formula & symmetry & system & method & remark & result & measured \\
\hline
Ba$_3$ZrNb$_2$O$_9$ & No. 164 & - & MACE-MPA-0 (machine-learned potential) & - & bulk modulus 150 GPa & - \\
PtCu2 & P-3m1 & - & LAK & - & density of states within about 0.2 eV of the Fermi level 0.327 states/eV per atom; mean Fermi velocity 8.853 10⁵ m/s & - \\
SrPtSb & No. 187 & biaxially strained by +0.75% in the (0001) plane & PBE & without LO-TO splitting & highest zone-center phonon frequency 174 cm-1 & - \\
HfSSe & No. 156 & biaxially strained by -3% in the (0001) plane & rev-vdW-DF2 & without LO-TO splitting & highest zone-center phonon frequency 312 cm-1 & - \\
cubic cobalt monogermanide & - & P = 4 GPa & r²SCAN+rVV10 & - & calculated band gap 0.0 eV & CoGe (P213) at ambient pressure: band gap 0 eV (metallic, no gap) \\
manganese bismuth & No. 194 & +2.4% biaxial strain in (0001), no Poisson relaxation & LDA & - & density of states within about 0.2 eV of the Fermi level 0.558 states/eV per atom; mean Fermi velocity 4.969 10⁵ m/s; spin polarisation near the Fermi level 1.11 %; largest spin moment on one atom 3.362 μB & unstrained MnBi (P63/mmc): ordered moment 3.9 μB (single crystal, for Mn, 5 K, single-crystal neutron diffraction) \\
tetragonal SnLiKN2 & #115 & under biaxial strain of +1% in the (100) plane & AM05 & - & calculated smallest direct gap 0.758 eV & - \\
tin telluride & No. 166 & lattice fixed to that of PtTe & LDA & doubtful & density of states within about 0.2 eV of the Fermi level 0.180 states/eV per atom & - \\
MnP-type nickel monosilicide & No. 62 & biaxially strained by -1% in the (100) plane & PBEsol & - & calculated band gap 0.0 eV & unstrained NiSi (Pnma): band gap 0 eV (metallic, no gap) \\
Si$_2$CGe & No. 156 & - & rev-vdW-DF2 & - & density of states within about 0.4 eV of the Fermi level 0.219 states/eV per atom & - \\
Mn$_2$PtNi$_5$ & No. 123 & - & r2SCAN & - & density of states within about 0.2 eV of the Fermi level 0.495 states/eV per atom; spin polarisation near the Fermi level -25.00 %; largest spin moment on one atom 3.716 μB & - \\
magnesium sulfide & No. 186 & biaxially strained by -2.25% in the (11-20) plane & r²SCAN+D3(BJ)-ATM & - & static dielectric constant 6 & unstrained MgS (rock salt, Fm-3m): static permittivity 11 \\
Cs$_3$NbO$_8$ & No. 121 & - & PBEsol & - & volume 19 Å³/atom & - \\
CdMg$_2$O$_3$ & No. 156 & - & PBE & - & formation energy -2.1 eV/atom & - \\
trivanadium tetrasulfide & No. 12 & - & PBE+rVV10L & - & net magnetic moment 0.3 μB/atom & - \\
HfTe2 & P-3m1 & - & PBE+D3(BJ) & without LO-TO splitting & highest zone-center phonon frequency 186 cm-1 & - \\
t-zirconia & - & biaxially strained by +3.6% in the (001) plane & GW (G₀W₀@PBE) & - & calculated smallest direct gap 4.829 eV & ZrO2 (tetragonal, P42/nmc): smallest direct gap 5.87 eV (film, nanostructure, 5 nm layers in Al2O3 nanolaminate, Al2O3 absorption subtracted, optical transmission and reflection) \\
aluminum antimonide & No. 194 & - & r2SCAN & - & density of states within about 0.2 eV of the Fermi level 0.310 states/eV per atom; mean Fermi velocity 8.489 10⁵ m/s; energy relative to the zinc blende structure 285.6 meV/atom & - \\
Sn$_2$HfTiO$_6$ & No. 25 & lattice fixed to that of Ge$_2$HfTiO$_6$ & PBE & - & mean distance to the nearest neighbour 2.002 Å; mean distance from the Sn site to its 4 nearest neighbours 2.407 Å & - \\
L12 Fe$_3$Pt & No. 221 & - & PBEsol & - & net magnetic moment 2.0 μB/atom & saturation moment per atom 2.2 μB (Cu3Au (L1_2) type, ordered, extrapolated to 0 K, magnetization) \\
AuCuSn$_2$ & No. 148 & biaxially strained by +2% in the (0001) plane & LDA & - & lattice constant a 7.409 Å; lattice constant c 15.47 Å; density 10.12 g/cm³; mean distance to the nearest neighbour 2.592 Å; shortest distance from Sn to its first shell of neighbours 2.642 Å; longest distance from Sn to its first shell of neighbours 2.923 Å & - \\
AgLiBeS$_2$ & No. 119 & - & PBEsol & - & mean electron effective mass 0.20 m_e & - \\
In$_5$BN$_4$P$_2$ & No. 156 & biaxially strained by -2% in the (0001) plane & PBEsol & - & volume 16 Å³/atom & - \\
sodium germanate & No. 36 & biaxially strained by -3% in the (001) plane & PBEsol & - & mean electron effective mass 0.42 m_e & - \\